Compound	Space group	System	Theory	Remark	Result	measured
Ir4In3Sn3	P2/m	-	SCAN	-	electronic density of states near the Fermi level (within about 0.2 eV) 0.331 states/eV per atom	-
Li2PbSi	F-43m	-	vdW-DF-cx	-	electronic density of states near the Fermi level (within about 0.2 eV) 0.358 states/eV per atom; Fermi velocity averaged over the Fermi surface 5.960 10⁵ m/s; elastic modulus C11 20.90 GPa; elastic modulus C12 45.83 GPa; elastic modulus C44 -1.24 GPa	-
MgWCo4Ga2	P4/mmm	-	LAK	-	electronic density of states near the Fermi level (within about 0.2 eV) 0.509 states/eV per atom; spin polarisation near the Fermi level -8.51 %; maximum local spin moment 0.969 μB	-
Rb3CrTe4	I-43m	(001)-plane biaxial strain: -1.5%	PBEsol+SOC	-	electronic density of states near the Fermi level (within about 0.2 eV) 0.574 states/eV per atom; magnitude of the largest atomic orbital magnetic moment 0.011 μB	-
PtS	P63mc	-	DFT (r2SCAN)	-	electronic density of states near the Fermi level (within about 0.2 eV) 0.747 states/eV per atom; Fermi velocity averaged over the Fermi surface 4.421 10⁵ m/s; energy per atom referenced to the P42/mmc structure 498.5 meV atom⁻¹	-
InGa2AlP2N2	P2	-	AM05	-	electronic density of states near the Fermi level (within about 0.2 eV) 0.069 states/eV per atom	-
Hf6MoCu	Pmmm	-	hybrid DFT (HSE06)	-	electronic density of states near the Fermi level (within about 0.2 eV) 0.860 states/eV per atom	-
tetragonal MoGe2	-	under uniaxial strain of +3% in the [100] direction	MS2	-	electronic density of states near the Fermi level (within about 0.2 eV) 0.173 states/eV per atom; Fermi velocity averaged over the Fermi surface 3.704 10⁵ m/s	-
BaCuZn2	Cmcm	(100)-plane biaxial strain: +2%	DFT (r2SCAN)	doubtful: the average over energy may be far from the value at the Fermi level itself, and can even change the other way	electronic density of states near the Fermi level (within about 0.2 eV) 0.433 states/eV per atom	-
PdCu4Sn	F-43m	-	DFT-LDA	-	electronic density of states near the Fermi level (within about 0.2 eV) 0.467 states/eV per atom	-
alpha′-CoFe	-	-	DFT (r2SCAN)	-	electronic density of states near the Fermi level (within about 0.2 eV) 0.342 states/eV per atom; Fermi velocity averaged over the Fermi surface 6.661 10⁵ m/s; spin polarisation near the Fermi level -25.09 %; maximum local spin moment 3.096 μB; orbital moment of the most magnetic element 0.045 μB	ordered moment 2.9 μB (for Fe)
BiInAs2	R3m	-	DFT-LDA	-	electronic density of states near the Fermi level (within about 0.2 eV) 0.514 states/eV per atom; Fermi velocity averaged over the Fermi surface 6.199 10⁵ m/s	-
Nb2Ru5Ni	Pmmm	-	SG4	-	electronic density of states near the Fermi level (within about 0.2 eV) 0.933 states/eV per atom	-
Sc3Te2Se2	C2/m	-	hybrid DFT (HSE06)	-	electronic density of states near the Fermi level (within about 0.2 eV) 0.261 states/eV per atom	-
YIrAl	P-62m	-	DFT (PBEsol)	-	electronic density of states near the Fermi level (within about 0.2 eV) 0.724 states/eV per atom	-
Sc5Sb4S	I4/mmm	-	DFT (r2SCAN)	-	electronic density of states near the Fermi level (within about 0.2 eV) 0.263 states/eV per atom; modulus of rigidity (Hill average) 44.96 GPa; E_Hill 112.0 GPa; elastic modulus C11 127.2 GPa; elastic modulus C12 64.40 GPa; elastic modulus C13 27.10 GPa	-
Mn3Ga	P63/mmc	-	rMGGAC	not the ground state; doubtful: the cells may be in different spin or electronic states, so their differences needn't come from the stated change	electronic density of states near the Fermi level (within about 0.2 eV) 0.871 states/eV per atom; spin polarisation near the Fermi level 24.21 %; maximum local spin moment 2.882 μB	Mn3Ga (I4/mmm): ordered moment 2 μB (powder, for Mn, neutron diffraction)
UNi2P2	I4/mmm	uniaxial [110] strain of +2.25%, laterally clamped	PBEsol+SOC	-	electronic density of states near the Fermi level (within about 0.2 eV) 1.355 states/eV per atom; maximum local spin moment 1.280 μB; magnitude of the largest atomic orbital magnetic moment 1.545 μB	-
Fe4PtPdNi2	Cmmm	at 10 GPa	hybrid DFT (HSE06)	-	electronic density of states near the Fermi level (within about 0.2 eV) 0.405 states/eV per atom; spin polarisation near the Fermi level -54.37 %; maximum local spin moment 3.250 μB	-
TiPd3	Pmmn	-	DFT-LDA	-	electronic density of states near the Fermi level (within about 0.2 eV) 0.510 states/eV per atom	-
GeSn8C	R3m	-	DFT (PBEsol)	-	electronic density of states near the Fermi level (within about 0.2 eV) 0.227 states/eV per atom	-
FeNi2Au	R-3m	(0001)-plane biaxial strain: -1.5%	DFT (r2SCAN)	-	electronic density of states near the Fermi level (within about 0.2 eV) 0.883 states/eV per atom; Fermi velocity averaged over the Fermi surface 3.806 10⁵ m/s; spin polarisation near the Fermi level -68.53 %; maximum local spin moment 3.075 μB	-
USbAs	P4/nmm	-	mBEEF	-	electronic density of states near the Fermi level (within about 0.2 eV) 2.271 states/eV per atom; spin polarisation near the Fermi level 82.90 %; maximum local spin moment 1.684 μB	-
PtIr2Si2	P-3m1	-	DFT-LDA	-	electronic density of states near the Fermi level (within about 0.2 eV) 0.492 states/eV per atom	-
YPt2Ge2	I4/mmm	-	r2SCAN+SOC	-	electronic density of states near the Fermi level (within about 0.2 eV) 0.488 states/eV per atom	-
Y4Cu2ZnGa	R-3m	-	DFT-LDA	-	electronic density of states near the Fermi level (within about 0.2 eV) 0.962 states/eV per atom	-
LaCuAg3Si2	Amm2	(001)-plane biaxial strain: +1.5%	vdW-DF2	-	electronic density of states near the Fermi level (within about 0.2 eV) 0.353 states/eV per atom	-
LaPd2Al2	P4/nmm	+1% biaxial strain in the (001) plane	optPBE-vdW	-	electronic density of states near the Fermi level (within about 0.2 eV) 0.680 states/eV per atom; E(ε) − E(0) 0.549 meV atom⁻¹; half-trace of the in-plane stress tensor (compression negative) 0.697 GPa	-
PdCu8	I4/mmm	-1.2% uniaxial strain along [001]	DFT (PBEsol)	doubtful: the k-mesh, or the interpolation on it, may be too coarse	electronic density of states near the Fermi level (within about 0.2 eV) 0.304 states/eV per atom	-
LaNiO2	P4/mmm	-	WC	-	electronic density of states near the Fermi level (within about 0.2 eV) 0.321 states/eV per atom; Fermi velocity averaged over the Fermi surface 4.683 10⁵ m/s; spin polarisation near the Fermi level -8.73 %; maximum local spin moment 0.102 μB	-
MgCu2-type HoAl2	-	uniaxial [001] strain of +3.6%, laterally clamped	DFT (PBEsol)	not the ground state	electronic density of states near the Fermi level (within about 0.2 eV) 5.576 states/eV per atom; spin polarisation near the Fermi level -88.85 %; maximum local spin moment 3.529 μB; E(ε) − E(0) 12.07 meV atom⁻¹; tension-positive uniaxial stress 5.011 GPa	unstrained HoAl2 (Fd-3m): ordered moment 8.6 μB (for Ho, polarized neutron diffraction)
ordered CaAl1.5Ga2.5	Amm2	(010)-plane biaxial strain: +3%, cell clamped out of plane	rSCAN	-	electronic density of states near the Fermi level (within about 0.2 eV) 0.216 states/eV per atom	-